Calculated properties

Li3LaSb2 (P-3m1) was studied in r²SCAN+rVV10, where its net magnetic moment equals 0.00 μB per atom.

FeTiCl4 (C2/m) was studied in r²SCAN+U+rVV10, where its net magnetic moment equals 0.00 μB per atom.

TiVO4 (Cmmm, no. 65) was studied in r²SCAN+U, where its net magnetic moment equals 0.00 μB per atom.

Within r²SCAN+rVV10, B2 TiZn is found to have a net magnetic moment of 0.00 μB per atom.

Within PBE, La2Cd3Pb3 (Pmmm, no. 47) is found to have a net magnetic moment of 0.00 μB per atom.

Within r²SCAN+U, AgNiF3 (R-3, no. 148) (remark: the magnetic order is undecided) is found to have a net magnetic moment of 0.40 μB per atom.

Within HSEsol, BaLaCuTe3 (Cmcm, no. 63) is found to have a net magnetic moment of 0.00 μB per atom.

BaHg3Tl (I4mm, no. 107) was studied in r²SCAN, where its net magnetic moment equals 0.00 μB per atom.

Within r²SCAN, BaMg2FeH8 (P-3m1) is found to have a net magnetic moment of 0.00 μB per atom.

Cs2BeSiO4 (C2, no. 5) was studied in r²SCAN+rVV10, where its net magnetic moment equals 0.00 μB per atom.

Within PBE, NaCrSe2 (R-3m, no. 166) is found to have a net magnetic moment of 0.75 μB per atom. Measurements on it find a saturation moment per atom of 0.75 μB (single crystal, in a saturating field, 2 K, SQUID magnetometry).

Na2CdSnS4 (I-4, no. 82) was studied in r²SCAN, where its net magnetic moment equals 0.00 μB per atom.

Na10Ba2O7 (Cm, no. 8) was studied in r²SCAN, where its net magnetic moment equals 0.00 μB per atom.

Within PBE, KB2H7 (Imm2) is found to have a net magnetic moment of 0.00 μB per atom.

Tl3Cd2AsI4 (P-4m2, no. 115) was studied in r²SCAN+rVV10, where its net magnetic moment equals 0.00 μB per atom.

Within r²SCAN+rVV10, RhBr2Cl (Fddd, no. 70) is found to have a net magnetic moment of 0.00 μB per atom.

Cs2HgSiO4 (C2) was studied in r²SCAN+rVV10, where its net magnetic moment equals 0.00 μB per atom.

AgCuF3 (Pnma, no. 62) was studied in r²SCAN, where its net magnetic moment equals 0.00 μB per atom.

KCu2F5 (C2/c, no. 15) was studied in r²SCAN, where its net magnetic moment equals 0.00 μB per atom.

Within PBE, BaBeAs2 (Imm2, no. 44) is found to have a net magnetic moment of 0.00 μB per atom.

C15 Laves phase BaPd2 (Fd-3m, no. 227) was studied in PBE, where its net magnetic moment equals 0.00 μB per atom.

sodium hexafluoroantimonate (NaSbF6) (Fm-3m, no. 225) was studied in PBE, where its net magnetic moment equals 0.00 μB per atom.

Within r²SCAN+D4, antimony telluroiodide (SbTeI) (P-4m2, no. 115) is found to have a net magnetic moment of 0.00 μB per atom.

NdThRu3Si3 (P4/nmm) was studied in r²SCAN (remark: 4f moments left out), where its net magnetic moment equals 0.00 μB per atom.

LiScS2 (Pm, no. 6) was studied in r²SCAN, where its net magnetic moment equals 0.00 μB per atom.

Within r²SCAN, YSc2Si2 (P4/mbm, no. 127) is found to have a net magnetic moment of 0.20 μB per atom.

CoBeSi (Imm2) was studied in r²SCAN, where its net magnetic moment equals 0.00 μB per atom.

RbLaSi(CN2)4 (I-4) was studied in r²SCAN, where its net magnetic moment equals 0.00 μB per atom.

Within r²SCAN+U, K3VF6 (R-3m, no. 166) (remark: the magnetic order is undecided) is found to have a net magnetic moment of 0.20 μB per atom.

Zr2AlSi2 (Immm, no. 71) was studied in r²SCAN, where its net magnetic moment equals 0.00 μB per atom.

BaFeSi (P63/mmc, no. 194) was studied in r²SCAN, where its net magnetic moment equals 0.00 μB per atom.

Within PBE, Pb2TeO5 (C2/c) is found to have a net magnetic moment of 0.00 μB per atom.